First-principles data

CsK8Br (R-3m) by r2SCAN => volume 71.8 Å³/atom
LiInSi2N4 (I-4) by r2SCAN => volume 10.8 Å³/atom
BaBi2O4 (P-1) by r²SCAN+rVV10 => volume 18.6 Å³/atom
ScMg2S3 (P-3m1) by r²SCAN+rVV10 => volume 17.5 Å³/atom
B2P2H7F3 (P1) by r²SCAN+rVV10 => volume 11.2 Å³/atom
Tc2TaTi (Fm-3m) by r2SCAN => volume 15.4 Å³/atom
ordered Sn0.25Ge0.25Si0.5 (I-42d) by r2SCAN => volume 24.1 Å³/atom
Cs2Li2HfO4 (Cmce) by HSE06 => volume 19.6 Å³/atom
Ga2TiO5 (Pnma) by r2SCAN => volume 11.2 Å³/atom
BiAuCa2 (Fm-3m) by r²SCAN+rVV10 => volume 26.7 Å³/atom
Sb4B2O9 (P21) by HSEsol => volume 20.1 Å³/atom
TlNi3ScHf3Te8 (P3m1) by r2SCAN => volume 31.4 Å³/atom
NiY2B3 (Pmmm) by r2SCAN => volume 13.4 Å³/atom
NO2F (Cmc21) by r²SCAN+rVV10 => volume 12.9 Å³/atom
CoNi2Ga2Ge (Cmmm) by r2SCAN => volume 13.8 Å³/atom
2H-WTe2 by r²SCAN+rVV10 => volume 25.7 Å³/atom
CdTe4 (P42/m) by r²SCAN+rVV10 => volume 37.1 Å³/atom
Ta3WN4 (P-6m2) by r2SCAN => volume 10.6 Å³/atom
Rh2ZrY4N (C2/c) by PBEsol => volume 20.8 Å³/atom
Sc3O4 (Fd-3m) by r2SCAN => volume 12.4 Å³/atom
NbTiCN (R3m) by r2SCAN => volume 10.4 Å³/atom
ZnNbSi (Cmcm) by r²SCAN+D4 => volume 15.3 Å³/atom
Zr5Te4 (I4/m) by r2SCAN => volume 25.4 Å³/atom [experiment: volume = 24.74 Å³/atom (293 K, diffraction)]
Zn6Pd3O12B2 (Cmmm) by HSE06 => volume 12.2 Å³/atom